First-principles data

AsFeSe₂Ti (P2₁/m, monoclinic) was studied in r2SCAN+rVV10, where its calculated density equals 6.10 g/cm^3, its formation energy with respect to competing phases equals 44 meV/atom, its atomisation energy per atom equals 4.45 eV atom⁻¹ and its density of states at the Fermi level equals 0.27 per eV per atom.
Within r2SCAN+U, CuCdO2 (P2/c) is found to have a formation enthalpy of -1.04 eV atom⁻¹.
GaMnOs₄ (P3̄m1, trigonal) was studied in r2SCAN, where its calculated density equals 17.42 g/cm^3, its atomisation energy per atom equals 6.33 eV atom⁻¹ and its density of states at the Fermi level equals 0.90 per eV per atom.
Cu₂O₃Si (P1, triclinic) was studied in r2SCAN, where its total magnetic moment per atom equals 0.00 μB per atom.
Within r2SCAN+rVV10, S₇TiV₂ (P2₁/m, monoclinic) is found to have a formation enthalpy of -1.06 eV atom⁻¹.
Au2RuO3 (Pm) was studied in r2SCAN, where its calculated density equals 11.22 g/cm^3, its formation energy with respect to competing phases equals 48 meV/atom, its atomisation energy per atom equals 4.20 eV atom⁻¹ and its density of states at the Fermi level equals 0.31 per eV per atom.
AuPTi (C2/m, monoclinic) was studied in r2SCAN+rVV10, where its formation enthalpy equals -0.81 eV atom⁻¹.
The (130) facet of HfOTi₂ (Cmmm, orthorhombic) was studied in r2SCAN, where its work function equals 4.38 eV.
Within r2SCAN, Ba2TiSiP4 (C2/m) is found to have a total magnetic moment per atom of 0.00 μB per atom.
Within r2SCAN+U+rVV10, F₇FeGe (P2₁/m, monoclinic) is found to have a formation enthalpy of -2.58 eV atom⁻¹.
Ni₉Pt (P4/mmm, tetragonal) (double counting: fixed, bands: pbesol, kelvin: 600) was studied in PBEsol+DMFT at 600 K with a fixed double counting, where its magnetic-ion character at the poorer band edge in DMFT, set to 0 if gapless or if a wide band determines the gap equals 0.00 %.
Al₄Bi₄Sc (Pm, monoclinic) was studied in r2SCAN+rVV10, where its cell volume per atom equals 24.9 Å^3/atom.
In₂NbScV₄ (P4/mmm, tetragonal) (j: 0.5, double counting: fixed, bands: r2scan, kelvin: 600) was studied in r2SCAN+DMFT at 600 K with J = 0.5 eV and a fixed double counting, where its magnetic-ion character at the poorer band edge in DMFT, set to 0 if gapless or if a wide band determines the gap equals 0.00 %.
Cd2BeTe3 (Cc) was studied in r2SCAN+rVV10, where its total magnetic moment per atom equals 0.00 μB per atom.
Within r2SCAN+U, CuCo2FeO5 (P21) is found to have a formation enthalpy of -1.24 eV atom⁻¹.
Within HSE06, BaO₅SiTc (Pnnm, orthorhombic) is found to have a theoretical minimum direct band gap of 2.98 eV.
Within r2SCAN, CaNb₂O₄ (Pbcm, orthorhombic) is found to have a shear modulus G of 74 GPa and an E-modulus of 193 GPa.
When CaSc2O4 (Pnma) is measured, the density is 3.89 g/cm³. calcium scandium oxide (Pnma, orthorhombic) was studied in r2SCAN, where its calculated density equals 3.92 g/cm^3, its formation energy with respect to competing phases equals -17 meV/atom and its atomisation energy per atom equals 6.76 eV atom⁻¹.
The (122) facet of Fe₅P₃W (Amm2, orthorhombic) was studied in r2SCAN, where its surface energy equals 1.53 J/m².
Within AFQMC on cohesion (against r2SCAN), ScSe₂ (C2/m, monoclinic) is found to have a cohesive energy correction ΔE_coh from AFQMC of -0.01 eV atom⁻¹.
Within r2SCAN, Br₂CSc₂ (P3̄m1, trigonal) is found to have a bulk elastic modulus of 34 GPa.
Within r2SCAN, YAgOTe (P4/nmm) is found to have a shear modulus G of 37 GPa and an E-modulus of 97 GPa.
Within r2SCAN+rVV10, RuPd3P5 (C2/c) is found to have a calculated density of 6.76 g/cm^3, a formation energy with respect to competing phases of 172 meV/atom, an atomisation energy per atom of 4.59 eV atom⁻¹ and a density of states at the Fermi level of 0.27 per eV per atom.
Within the RPA on the spins' coupling (on r2SCAN+U's orbitals), NiAs-type vanadium monotelluride (P6₃/mmc, hexagonal) is found to have a RPA ferromagnetic stabilization energy of -194 meV per magnetic atom.
FeGa₄LaZn₂ (P4̄m2, tetragonal) was studied in PBEsol, where its shear modulus G equals 39 GPa and its E-modulus equals 102 GPa.
GeN₃PSr (C2/m, monoclinic) was studied in r2SCAN, where its formation enthalpy equals -0.69 eV atom⁻¹.
Te₂Tm (P4/nmm, tetragonal) was studied in PBEsol, where its formation enthalpy equals -1.13 eV atom⁻¹.
CuFe₅O₈ (P2/c, monoclinic) was studied in HSE06, where its theoretical minimum direct band gap equals 1.54 eV, its calculated density equals 5.23 g/cm^3 and its formation energy with respect to competing phases equals 46 meV/atom.
Within r2SCAN, the (0001) surface of NbCr4C3 (R-3m) is found to have a surface energy of 1.76 J/m².
Within r2SCAN+U, CrO₅PtY (P2₁/c, monoclinic) is found to have a cell volume per atom of 11.1 Å^3/atom.
When BeO (P63mc) is measured, the volume is 6.90 Å³/atom (diffraction). beryllium monoxide (Fdd2, orthorhombic) was studied in r2SCAN, where its cell volume per atom equals 7.8 Å^3/atom.
Within r2SCAN, O₃₅Sr₁₅Tc₄Ti₆ (Immm, orthorhombic) is found to have a theoretical energy gap of 1.22 eV.